Simulation summary

NbPt2 (110) in Immm, 9.1 Å thick film; r²SCAN; density of states within about 0.2 eV of the Fermi level 0.563 states/eV per atom
WGeSi (100) in I4mm, 6.6 Å thick film; GGA-PBE; density of states within about 0.2 eV of the Fermi level 0.765 states/eV per atom
ordered Hf0.5Zr0.5 in R-3m; GGA-PBE; density of states within about 0.2 eV of the Fermi level 1.519 states/eV per atom; mean Fermi velocity 4.468 10⁵ m/s; shear modulus (Hill average) 38.38 GPa; Young's modulus (Hill average) 102.4 GPa; elastic constant C11 168.5 GPa; elastic constant C12 77.07 GPa
ordered Ta0.5Nb0.5P in Pmm2; GGA-PBEsol; density of states within about 0.2 eV of the Fermi level 0.108 states/eV per atom
CoNiSi2 (001) in P21, 8.8 Å thick film; r²SCAN; density of states within about 0.2 eV of the Fermi level 0.471 states/eV per atom
ordered TiGe0.5Si1.5 (001) in P2/c, 6.4 Å thick film; rev-vdW-DF2; density of states within about 0.2 eV of the Fermi level 0.803 states/eV per atom
CoAgCu (11-20) in P3m1, 5.3 Å thick film; GGA-PBEsol (remark: not the ground state); density of states within about 0.2 eV of the Fermi level 0.810 states/eV per atom; spin polarisation near the Fermi level -53.38 %; largest spin moment on one atom 1.824 μB
B20 PtAl in P213; WC (remark: doubtful); density of states within about 0.2 eV of the Fermi level 0.170 states/eV per atom
B20 NiSi (001), 9.0 Å thick film; PW91; density of states within about 0.2 eV of the Fermi level 0.343 states/eV per atom
ε-TiH2 in I4/mmm, (101) surface, 7.6 Å film; GGA-PBE; density of states within about 0.2 eV of the Fermi level 0.571 states/eV per atom
Fe (110) in Fm-3m, 9.6 Å thick film; WC (remark: doubtful); density of states within about 0.2 eV of the Fermi level 1.918 states/eV per atom
rock-salt InN in Fm-3m, (001) surface, 7.0 Å film; GGA-PBEsol; density of states within about 0.2 eV of the Fermi level 0.128 states/eV per atom
PtPdZn2 (110) in Cmcm, 10.4 Å thick film; GGA-PBE (remark: doubtful); density of states within about 0.2 eV of the Fermi level 0.344 states/eV per atom
CoWP (010) in Pnma, 3.7 Å thick film; rev-vdW-DF2; density of states within about 0.2 eV of the Fermi level 0.996 states/eV per atom
TiGeSi, (010) thin film, thickness ≈ 9 Å, indices referred to the ordered cell; GGA-PBEsol; density of states within about 0.2 eV of the Fermi level 0.857 states/eV per atom
TaSTe in R3m, atomically thin sheet, 4 ML; rVV10; density of states within about 0.2 eV of the Fermi level 0.956 states/eV per atom
ordered NiP0.5As0.5 in P-6m2; DFT-LDA; density of states within about 0.2 eV of the Fermi level 0.488 states/eV per atom; mean Fermi velocity 5.607 10⁵ m/s
Na6ZnSn2 (010) in C2/m, 8.2 Å thick film; r²SCAN; density of states within about 0.2 eV of the Fermi level 0.361 states/eV per atom
Ti3CN2 (10-10) in P-3m1, 10.5 Å thick film; GGA-PBE; density of states within about 0.2 eV of the Fermi level 0.405 states/eV per atom
ordered W0.25Mo0.75C in Imm2; rev-vdW-DF2; density of states within about 0.2 eV of the Fermi level 0.193 states/eV per atom
Co2Ni (0001) in P-3m1, 18.0 Å thick film; r²SCAN; density of states within about 0.2 eV of the Fermi level 0.978 states/eV per atom; spin polarisation near the Fermi level -72.48 %; largest spin moment on one atom 1.948 μB
TaAl (11-20) in P-6m2, 4.4 Å thick film; GGA-PBE; density of states within about 0.2 eV of the Fermi level 0.719 states/eV per atom
Mn2AlB2 MAB phase; GGA-PBE; density of states within about 0.2 eV of the Fermi level 0.501 states/eV per atom; spin polarisation near the Fermi level 31.49 %; largest spin moment on one atom 0.393 μB [measured: ordered moment 0.71 μB (for Mn, 1.6 K, neutron powder diffraction)]
Au3AgIn in P3m1; GGA-PBE (remark: doubtful: the k-mesh, or the interpolation on it, may be too coarse); density of states within about 0.2 eV of the Fermi level 0.330 states/eV per atom
RbC8 (10-10) in P6/mmm, 17.2 Å thick film; GGA-PBE; density of states within about 0.2 eV of the Fermi level 0.376 states/eV per atom
Ni2MnGa in I4/mmm; GGA-PBEsol; density of states within about 0.2 eV of the Fermi level 0.451 states/eV per atom; mean Fermi velocity 4.438 10⁵ m/s; spin polarisation near the Fermi level 7.21 %; largest spin moment on one atom 3.117 μB [measured: Ni2MnGa (L2_1 austenite, Fm-3m): ordered moment 3.84 μB (for Mn, neutron diffraction)]
C14 SrMg2 in P63/mmc, (10-10) surface, 5.6 Å film; WC; density of states within about 0.2 eV of the Fermi level 0.819 states/eV per atom
CdI2-type PtSe2; GGA-PBEsol; density of states within about 0.2 eV of the Fermi level 0.256 states/eV per atom; mean Fermi velocity 4.837 10⁵ m/s
SrNi2Ge2 in I4/mmm, (100) surface, 4.2 Å film; GGA-PBE; density of states within about 0.2 eV of the Fermi level 0.619 states/eV per atom
MnFeCo2 (110) in P4mm, 3.4 Å thick film; DFT-LDA; density of states within about 0.2 eV of the Fermi level 1.456 states/eV per atom; spin polarisation near the Fermi level -50.24 %; largest spin moment on one atom 3.480 μB
PbBi, (110) thin film, ~12 Å slab cut parallel to {100} of the cubic parent structure, with Zn occupying the outermost Pb sites; GGA-PBE (remark: doubtful); density of states within about 0.2 eV of the Fermi level 0.567 states/eV per atom
TaS2 in R-3m, atomically thin sheet, 2 ML; r2SCAN+D3(BJ); density of states within about 0.2 eV of the Fermi level 0.512 states/eV per atom